Computed values

orthorhombic BaCu3O4 (Cmmm), ε_biax = +3% in the (010) plane by HSE06 (remark: doubtful) -> largest spin moment on one atom 0.647 μB
cubic Na2LiMoF6 (Fm-3m) by r²SCAN+SOC -> largest spin moment on one atom 2.550 μB, largest orbital moment on one atom, in size 0.061 μB
tetragonal Tl2MnSnSe4 (I-42m), at the lattice parameters of Tl2MnSnTe4 by PBEsol+U -> largest spin moment on one atom 4.571 μB
triclinic CrWCl5F (P1) by HSE06 (remark: not the ground state) -> largest spin moment on one atom 2.533 μB
RuAlCl6 (R-3m) by HSE06 (remark: not the ground state) -> largest spin moment on one atom 0.868 μB
rhombohedral NaGdSe2 (R-3m), ε_biax = -1.6% in the (0001) plane by PBEsol0 -> largest spin moment on one atom 7.028 μB, energy relative to the unstrained cell 4.276 meV/atom, mean in-plane stress, positive in tension -1.712 GPa
AgFeI4 (I-4) by PBEsol+SOC (remark: not the ground state) -> largest spin moment on one atom 3.490 μB, largest orbital moment on one atom, in size 0.125 μB
wolframite-type NiWO4, ε_biax = -1% in the (001) plane by HSE06 (remark: not the ground state) -> largest spin moment on one atom 1.752 μB, energy relative to the unstrained cell 2.098 meV/atom, mean in-plane stress, positive in tension -3.114 GPa; vs experiment: NiWO4 (P2/c): ordered moment = 2.25 μB (for Ni, by neutron diffraction, on a single crystal)
CoTaO3 (R-3), on the lattice of CoVO3 by r²SCAN+rVV10 -> largest spin moment on one atom 1.919 μB
trigonal HfV3S3Se5 (P3m1), at the lattice parameters of HfSn3S3Se5 by HISS -> largest spin moment on one atom 2.108 μB
CoPt3 (Pm-3m), +3% biaxial strain in the (001) plane by r2SCAN -> largest spin moment on one atom 2.310 μB; vs experiment: unstrained CoPt3 (L1_2 ordered, Pm-3m): ordered moment = 1.64 μB (for Co, bulk, chemically ordered, polarized neutron scattering)
rhombohedral NiSnO3 (R-3), uniaxial strain ε = -1.5% along [11-20] by r²SCAN+rVV10 -> largest spin moment on one atom 1.692 μB
RbMoF6 (R-3) by r²SCAN+SOC -> largest spin moment on one atom 0.835 μB, largest orbital moment on one atom, in size 0.005 μB
monoclinic CaFeOS (P2_1) by PBEsol+U -> largest spin moment on one atom 3.679 μB
Mg3Mn3Se4Te2 (P3m1), +3% biaxial strain in the (0001) plane, other dimensions held by PBEsol (remark: not the ground state) -> largest spin moment on one atom 4.416 μB, energy relative to the unstrained cell 14.55 meV/atom, mean in-plane stress, positive in tension 2.724 GPa
SmBi2O4Cl (P4/mmm) by r2SCAN (remark: doubtful: the cell isn't fully relaxed) -> largest spin moment on one atom 4.958 μB